First-principles data

crystal; symmetry; case; theory; remark; result; experimental value
V2MoO8; Cmm2; -; GW (G0W0@r2SCAN); -; calculated bandgap energy 2.02 eV; -
Ag5Au2; I4/mmm; +2% biaxial strain in the (100) plane, other dimensions held; HISS; doubtful: the k-mesh, or the interpolation on it, may be too coarse; density of electronic states g(E) within roughly 0.2 eV on either side of the Fermi level 0.186 states/eV per atom; -
C6H5BrN2; P-1; -; r2SCAN+D4; -; volume 12.3 Å^3/atom; -
Na₂TiN₂; P3̄m1, #164; -; DFT (LDA); -; volume 14.1 Å^3/atom; -
BeFeSi; I4mm, #107; lattice fixed to that of BeOsSi; mBJ; -; calculated E_g (direct) 0.618 eV; -
RuAg2CuO4; P2/m; -; DFT-PBEsol; -; calculated bandgap energy 0.00 eV; -
MnPtO4; C2/m; -; vdW-DF2; doubtful; electron effective mass 1.73 m0; -
Co₂GaGe; Fm3̄m, #225; -; PET-OMat-S (machine-learned potential); -; volume 12.2 Å^3/atom; -
ordered Zr₀.₂Ti₀.₈Te₂; P3̄m1, #164; -; rVV10; -; compression modulus 34 GPa; -
HfNi₆Ge₆; P6/mmm, #191; -; DFT-PBEsol; without LO-TO splitting; highest phonon wavenumber at q = 0 (without LO–TO splitting) 347 1/cm; -
Mn₄N (tetramanganese nitride); Pm3̄m, #221; uniaxial strain ε = +1.6% along [111]; DFT-HSE06; doubtful; volume 13.6 Å^3/atom; unstrained Mn4N (Pm-3m): volume = 11.57 Å³/atom (diffraction)
MnNiPt₆; I4/mmm, #139; -; DFT-PBEsol; -; "density of electronic states g(E) within roughly 0.2 eV on either side of the Fermi level 1.214 states/eV per atom; spin polarization around the Fermi energy 19.07 %; largest atomic spin magnetic moment 3.244 Bohr magnetons"; -